DFT results

At the HISS level, monoclinic Cu2GeS3 shows a calculated bandgap of 2.0 eV. When Cu2GeS3 (Cc) is measured, the band gap is 1.59 eV (exciton photoluminescence).
According to HISS+SOC, HfAlC2 (space group P4/mmm) has a calculated bandgap of 0.0 eV.
At the hybrid DFT (HSE06) level, NbHfTaC3 (space group Imm2) (in the VHfTaC3 lattice) shows a calculated bandgap of 0.0 eV.
At the hybrid DFT (HSE06) level, Cs2Rb2KNa3S4 (space group Fmm2) shows a calculated bandgap of 3.3 eV.
At the DFT (LDA) level, InAl3PSb3 (space group R3m) (-2% uniaxial deformation along [11-20]) shows a calculated bandgap of 0.3 eV.
At the DFT (r2SCAN) level, AlInSSe2 (space group Cc) shows a calculated bandgap of 1.9 eV.
According to DFT (LDA), PbNb2O6 (space group C2/m) has a calculated bandgap of 2.2 eV.
At the HSE12s level, CdI2-type HfS2 shows a calculated bandgap of 1.9 eV. In experiments on it, the band gap is 1.96 eV.
At the DFT (PBEsol) level, CaHfO3 (space group R-3) shows a calculated bandgap of 5.0 eV.
According to sX-LDA, PdCuSc2 (space group Fm-3m) has a calculated bandgap of 0.0 eV.
According to GW (G0W0@LDA), NaCl (+2.4% isotropic strain within the (110) plane) has a calculated bandgap of 7.9 eV. Measurements on unstrained NaCl (Fm-3m) find a band gap of 8.5 eV.
According to BEEF-vdW, D03 Fe3Ge (+1.2% uniaxial deformation along [111]) has a calculated bandgap of 0.0 eV.
According to hybrid DFT (HSE06), ZrTa2W3 (space group P4/mmm) has a calculated bandgap of 0.0 eV.
At the vdW-DF level, ZrNb2ReS8 (space group P3m1) (-1.6% isotropic strain within the (0001) plane) shows a calculated bandgap of 0.0 eV.
At the HSE12 level, InAl3BSb5 (space group R3m) shows a calculated bandgap of 0.0 eV.
At the hybrid DFT (HSE06) level, CsBaSb (space group P4/nmm) shows a calculated bandgap of 1.6 eV.